Within MACE-MPA-0 (machine-learned potential), a neutral Cu vacancy in AgCu2I4 [P-42m] (28-atom cell, from the pure elements) is found to have a defect formation enthalpy ΔH_f of 0.79 eV.
The (100) surface plane of Rb₄IrO₄ [I4/m, tetragonal] (slab thickness = 4.1 Å) was studied in r2SCAN (remark: not the ground state), where its surface energy per unit area equals 0.46 J/m2.
Cu₄ZnCdGe₂S₄Te₄ [P1, triclinic] was studied in HSE06, where its median photon energy of the optical transitions equals 4.590 eV.
Within PET-OMAD-S (machine-learned potential), SrCaCu₄Al₆ [P6/mmm, hexagonal] is found to have an E_f of -0.30 eV/atom.
A neutral Mo vacancy (VMo) (site 1 of 2) in La₃MoO₆ [R-3, rhombohedral] (supercell of 40 atoms) was studied in r2SCAN+D3(BJ) (remark: not the ground state), where its calculated E_LUMO − E_HOMO equals 0.682 eV.
Within LDA, an In substitutional on Ge (InGe) in Mg₃ZnGe₂O₈ [R-3m, rhombohedral] (site fraction 1/4) (remark: doubtful: it includes the strain energy of another functional's geometry) is found to have a substitution energy of 2.58 eV.
The (100) surface of In3Al2AsSb4 [I-4m2] (4.5 Å film) was studied in HSE06, where its average nearest-neighbor distance equals 2.651 angstrom, its height difference between the highest and lowest nuclei in the film equals 3.157 angstrom and its separation of the closest pair of atoms equals 2.378 angstrom.
Within PBEsol, a neutral Cu-on-Pt antisite (site 1 of 4) in Y3Pt8Cu [Cm] (36-atom cell) is found to have a mean radial shift ⟨Δr⟩ of the defect's first neighbours (negative if inward) of -0.082 angstrom and a largest host-atom relaxation distance of 0.288 angstrom.
Within SevenNet-0 (machine-learned potential), a neutral Te vacancy (VTe) (next to 2 Cd and 2 Hg) in Cd₃HgTe₄ [Pmm2, orthorhombic] (32-atom cell, μ_i = μ_i(pure element)) is found to have a defect formation enthalpy ΔH_f of 1.53 eV.
A Mn substitutional on Ir (MnIr) in L12 TaIr₃ [Pm-3m, cubic] (site fraction 1/24) was studied in PBEsol (remark: doubtful), where its M_tot per cell equals 1.717 μB.
In experiments on undoped AgAlO2 (Pna21), the band gap is 2.95 eV (powder). Cu substituting for Ag in AgAlO2 [P63/mmc] (1 in 8) was studied in r2SCAN+rVV10, where its calculated widest gap in the density of states around E_F equals 1.641 eV and its calculated E_LUMO − E_HOMO equals 1.641 eV.
Within HSE06, the (110) surface plane of Ag₄Sn [I4/m, tetragonal] (slab thickness = 9.2 Å) is found to have a calculated E_gap of 0.00 eV.
Within HSE06, the (10-10) surface plane of IrRh₂NiAl₄ [R-3m, rhombohedral] (slab thickness = 4.8 Å) (remark: doubtful: it includes the strain energy of another functional's geometry) is found to have a surface energy per unit area of 2.20 J/m2.
Within HSE06, VCoSi [F-43m] is found to have a calculated E_gap of 1.55 eV.
Within HSE06, the (100) surface of In2Ga3As3Sb2 [Imm2] (8.5 Å film) (remark: doubtful: it includes the strain energy of another functional's geometry) is found to have a surface energy per unit area of 0.46 J/m2.
Within r2SCAN, a Cu substitutional on Ag (CuAg) in Ti₄AgC₃ [P6₃/mmc, hexagonal] (doped with 16.7% copper) is found to have an a-axis lattice constant of 3.067 angstrom, a cell parameter along the c axis of 23.78 angstrom, a ⟨d⟩ from the doped site to its 12 NNs of 2.977 angstrom and a change in cell volume per atom of -0.714 %.
The (110) surface plane of Sn₃AsTe₂ [I4/mmm, tetragonal] (slab thickness = 12.1 Å) was studied in r2SCAN-L, where its work function φ equals 4.36 eV.
Within optB88-vdW, neutral H in an interstitial position (Hᵢ) in Pb₄Cd₃SeTe₆ [P-1, triclinic] (28-atom cell, μ_i = μ_i(pure element)) (remark: doubtful: it includes the strain energy of another functional's geometry) is found to have a defect formation enthalpy ΔH_f of 1.24 eV.
An Ag substitutional on Zn (AgZn) in Ru₂ZnAl₃ [P4/mmm, tetragonal] (site fraction 1/4) was studied in PBEsol (remark: doubtful), where its mean density of states in a window of roughly ±0.4 eV centred on E_F equals 0.326 states/eV per atom.
Within r2SCAN, a neutral Ga antisite on the Al site (GaAl) in Ru₃GaAl₂ [Cmmm, orthorhombic] (24-atom cell, μ_i = μ_i(pure element)) is found to have a defect formation enthalpy ΔH_f of 0.77 eV.
Within HISS, an Al substitutional on Co (AlCo) (6-fold site) in Zr₄Co₇Ge₆ [Im-3m, cubic] (site fraction 1/14) is found to have a mean density of states in a window of roughly ±0.4 eV centred on E_F of 0.499 states/eV per atom.
BaSr₄O₅ [C2/m, monoclinic] was studied in HISS (remark: doubtful), where its average electron effective mass equals 0.51 mₑ.
NbNi₂Al [P6₃/mmc, hexagonal] was studied in r2SCAN, where its volume per atom equals 13.4 Å3/atom.
Within PBEsol, the (100) surface plane of RbLiCl₂ [Cmcm, orthorhombic] (slab thickness = 4.1 Å) is found to have an ionization energy of 6.52 eV.
Within PBEsol, a Cl substitutional on C (ClC) in Nb₂CN [P6₃/mmc, hexagonal] (site fraction 1/8) is found to have a substitution energy of 1.05 eV.
An Au substitutional on Ni (AuNi) in CoNiCuAl₃ [P4mm, tetragonal] (site fraction 1/4) was studied in PBEsol, where its mean density of states in a window of roughly ±0.4 eV centred on E_F equals 0.342 states/eV per atom, its spin polarization near E_F equals 1.79 %, its M_tot per cell equals 1.746 μB and its maximum local spin moment equals 0.504 μB.
The (100) surface plane of CoVO₄ [C2/m, monoclinic] (slab thickness = 11.0 Å) was studied in BEEF-vdW (remark: doubtful: it includes the strain energy of another functional's geometry), where its surface energy per unit area equals 0.87 J/m2.
Within r2SCAN, RhPt₅Zn₆ [P2/m, monoclinic] is found to have a mean density of states in a window of roughly ±0.4 eV centred on E_F of 0.266 states/eV per atom.
YWAs₃ [P2₁/m, monoclinic] was studied in MACE-MPA-0 (machine-learned potential), where its volume per atom equals 30.1 Å3/atom.
BaTiAs2O8 [P-3] was studied in r2SCAN+D3(BJ)-ATM, where its calculated widest gap in the density of states around E_F equals 3.303 eV and its calculated E_LUMO − E_HOMO equals 3.303 eV.
Within HSE06, the (110) surface plane of Hf₃Si [I-4, tetragonal] (slab thickness = 7.6 Å) is found to have a mean density of states in a window of roughly ±0.2 eV centred on E_F of 0.597 states/eV per atom.
A (001) film of RuGaO4 (about 8 Å thick ({101} on the underlying tetragonal axes), with Se for the outermost O) was studied in v2-sregTM, where its mean density of states in a window of roughly ±0.2 eV centred on E_F equals 0.411 states/eV per atom.